* cubic Cs3YBr6 [Fm-3m]: r2SCAN volume 46.7 Å³ per atom
* δ′-Ti2N [I41/amd], -1% biaxial strain in the (001) plane: PET-OMAD-S (machine-learned potential) volume 12.2 Å³ per atom [expt.: unstrained Ti2N (I41/amd): volume = 12.58 Å³/atom (diffraction)]